Simulation summary

hexagonal Ti₃AsSe₃ [No. 176], (0001) slab, 8.8 Å film
functional: r2SCAN+SOC
workfunction: 4.5 eV

trigonal SrPbZn₂O₂S₂ [No. 156]
functional: LDA
calculated minimum direct band gap: 2.106 eV

tetragonal SiC [No. 136]
functional: GFN1-xTB (tight binding)
single-crystal elastic constant C33: 416.3 GPa
single-crystal elastic constant C44: 103.8 GPa
ν_VRH: 0.264
Vickers hardness predicted by an empirical model: 16.38 GPa
longitudinal sound velocity vl (polycrystalline): 10.98 km/s
polycrystalline transverse sound velocity: 6.216 km/s
measured: SiC (6H, P63mc): Knoop hardness = 2480 kgf/mm²; SiC (phase not stated): Poisson's ratio = 0.17 (ceramic grade SiC-1), longitudinal speed of sound = 13.06 km/s, transverse speed of sound = 7.6 km/s (macroscopically isotropic)

tetragonal V₅Al₄ [No. 139], (110) slab, 18.4 Å film
functional: LDA
workfunction: 4.5 eV

orthorhombic MgZn₂S₃ [No. 36], (100) slab, 11.6 Å film
functional: GGA-PBEsol
surface formation energy: 0.5 J/m^2

tetragonal CaRhN [No. 123], (110) slab, 7.5 Å film
functional: PET-MAD-S 1.6 (machine-learned potential)
surface formation energy: 0.8 J/m^2

orthorhombic Mg₁₄GaSn [No. 38], neutral Mg vacancy (V_Mg) (site 7 of 7), 32-atom cell
functional: GGA-PBEsol
electronic density of states near the Fermi level (within about 0.4 eV): 0.389 states/eV per atom

orthorhombic MgMoO₄ [No. 63]
functional: DD-r2SCANH
calculated maximum gap around the Fermi energy: 7.262 eV
calculated E_gap (HOMO-LUMO): 7.262 eV
measured: MgMoO4 (C2/m): band gap = 4.97 eV (single crystal, optical absorption edge)

triclinic ordered Sc₃PTe₁.₅S₀.₅ [No. 2], Se substitutional on P (Se_P), 1 in 6
functional: r²SCAN
electronic density of states near the Fermi level (within about 0.4 eV): 0.461 states/eV per atom

Zr2VC [P63/mmc]
functional: GGA-PBEsol
polycrystalline transverse sound velocity: 2.469 km/s
ΘD (elastic): 329.4 K

hexagonal ZnWN₂ [No. 194], (112̄0) slab, 7.2 Å film
functional: HSE06
ionization potential (IP): 4.2 eV

tetragonal KBe₄As₃ [No. 123], neutral K vacancy (V_K), 32-atom cell
functional: r²SCAN
mean outward relaxation of the nearest neighbours around the defect: -0.007 Å
maximum displacement of a host atom from its unrelaxed position: 0.043 Å

monoclinic PtAg₃ [No. 12]
functional: r²SCAN
electronic density of states near the Fermi level (within about 0.2 eV): 0.321 states/eV per atom
mean Fermi speed: 8.965 10⁵ m/s

Sc5Al3 [P4/mmm], (110) surface, 8.8 Å film
functional: LDA
workfunction: 3.0 eV

Pb4SeTe3 [Pmmm], neutral O interstitial, 32-atom cell
functional: r²SCAN
maximum displacement of a host atom from its unrelaxed position: 0.630 Å

trigonal PbMn₂O₆ [No. 162]
functional: GGA-PBEsol
remark: not the ground state
single-crystal elastic constant C13: 59.17 GPa
single-crystal elastic constant C33: 87.94 GPa
single-crystal elastic constant C44: 70.02 GPa
largest atomic spin magnetic moment: 2.344 μB
ν_VRH: 0.222
longitudinal sound velocity vl (polycrystalline): 5.260 km/s

trigonal Al₆PAs₃Sb₂ [No. 156], neutral Sb vacancy (V_Sb) (site 1 of 2), 48-atom cell
functional: r2SCAN+D4
largest atomic spin magnetic moment: 0.125 μB

tetragonal Ti₅Au₂Al [No. 139]
functional: GGA-PBEsol
electronic density of states near the Fermi level (within about 0.4 eV): 1.045 states/eV per atom

tetragonal TaVMn₂Co₄ [No. 123]
functional: r²SCAN
electronic density of states near the Fermi level (within about 0.4 eV): 0.497 states/eV per atom
spin polarisation in the vicinity of the Fermi level: 73.62 %
largest atomic spin magnetic moment: 3.570 μB
mixing energy relative to TaMnCo₂ and VMnCo₂ in the Fm3̄m structure: 6.398 meV per atom

triclinic La₆Bi₂AsTe₃ [No. 2], neutral Te vacancy (V_Te) (site 2 of 2), 36-atom cell, from the pure elements
functional: PET-MAD-S 1.6 (machine-learned potential)
formation enthalpy: 4.7 eV

tetragonal MnAlSi [No. 107], (110) slab, 8.5 Å film
functional: optPBE-vdW
workfunction: 4.5 eV

tetragonal YRu₄Sn₆ [No. 121], (001) slab, 9.8 Å film
functional: GGA-PBEsol
workfunction: 4.7 eV

monoclinic Ti₄Mo [No. 11], (010) slab, 6.5 Å film
functional: GGA-PBEsol
electronic density of states near the Fermi level (within about 0.2 eV): 1.867 states/eV per atom

monoclinic Mg₂TaN₃ [No. 15], (110) slab, 9.9 Å film
functional: HSE06
calculated minimum direct band gap: 2.986 eV